Simulation summary

tetragonal ordered Cd0.5Zn0.5O [P4/mmm, No. 123] was studied in PBE+D3(BJ), where its V/N equals 12.3 Å³/atom.
Within HSE06, NaCl-type NaBr (+4.5% biaxial strain in the (001) plane) is found to have a calculated lowest direct bandgap of 5.206 eV. As measured, unstrained NaBr (Fm-3m) has a band gap of 7.4 eV.
Ba2SrCaTi4O12 [I4/mmm] (-3% biaxial strain in the (110) plane, other dimensions held) was studied in PET-OMAD-S (machine-learned potential), where its strain energy per atom equals 30.25 meV/atom and its average in-plane stress (σ_xx + σ_yy)/2 (tensile > 0) equals -14.40 GPa.
roquesite (CuInS2) (+1.5% uniaxial strain along [110]) was studied in CHGNet 0.3.0 (machine-learned potential), where its V/N equals 21.7 Å³/atom. As measured, unstrained CuInS2 (I-42d) has a volume of 21.04 Å³/atom (diffraction).
trigonal ordered Cd0.5Zn0.5S0.75Se0.25 [P3m1, No. 156] (+1.5% biaxial strain in the (0001) plane, other dimensions held) was studied in Stillinger-Weber (force field), where its lowest zone-center optical phonon frequency (negative if imaginary) equals 28.77 1/cm.
ReO3-type WO3 (-2.4% uniaxial strain along [111]) was studied in PBEsol (remark: without LO-TO splitting), where its highest optical phonon frequency at Γ equals 607 1/cm.
diamond-cubic Ge [Fd-3m] was studied in PBE (remark: without LO-TO splitting), where its highest optical phonon frequency at Γ equals 274 1/cm. Experimentally, it has a highest zone-centre phonon of 301 cm⁻¹ (diamond type, Raman scattering).
Within r2SCAN+D4, rhombohedral ordered InP0.6As0.4 [R3m, No. 160] is found to have a formation enthalpy of -0.37 eV atom⁻¹.
orthorhombic Cr1 N4 Nb2 W1 [Amm2, No. 38] was studied in PET-OMat-S (machine-learned potential) (remark: without LO-TO splitting), where its highest optical phonon frequency at Γ equals 649 1/cm.
Within LDA, trigonal Al6 As1 N5 [P3m1, No. 156] is found to have a calculated energy band gap of 0.00 eV.
Within LDA, In3P2As [P3m1] (-1% biaxial strain in the (0001) plane) (remark: doubtful: the gap is so narrow that the bands may be crossed or inverted) is found to have a calculated energy band gap of 0.12 eV.
rhombohedral Ga1 In1 S3 [R32, No. 155] (+0.8% biaxial strain in the (0001) plane) was studied in HSE06@PBE, where its calculated lowest direct bandgap equals 1.493 eV. In experiments on unstrained Ga1 In1 S3 (P61), the band gap is 2.73 eV (imaging spectroscopic ellipsometry).
InGaAlP3 [P3m1] (+3% biaxial strain in the (0001) plane) was studied in GW (G0W0 from PBE), where its calculated lowest direct bandgap equals 1.549 eV.
Within PET-OMAD-S (machine-learned potential), Ca4P2O [I4/mmm] (+2.25% biaxial strain in the (110) plane) is found to have a strain energy per atom of 8.543 meV/atom and an average in-plane stress (σ_xx + σ_yy)/2 (tensile > 0) of 2.767 GPa.
Within HSE06@PBE, orthorhombic ordered Sn0.75Ge0.25O2 [Cmmm, No. 65] (+2% uniaxial strain along [010], other dimensions held) is found to have a calculated lowest direct bandgap of 2.507 eV.
trigonal O4 Si1 Zr1 [P321, No. 150] was studied in PBE (remark: doubtful: it includes the strain energy of another functional's geometry), where its formation enthalpy equals -2.91 eV atom⁻¹. When O4 Si1 Zr1 (zircon, I41/amd) is measured, the formation enthalpy is -2031.5 kJ/mol (298 K).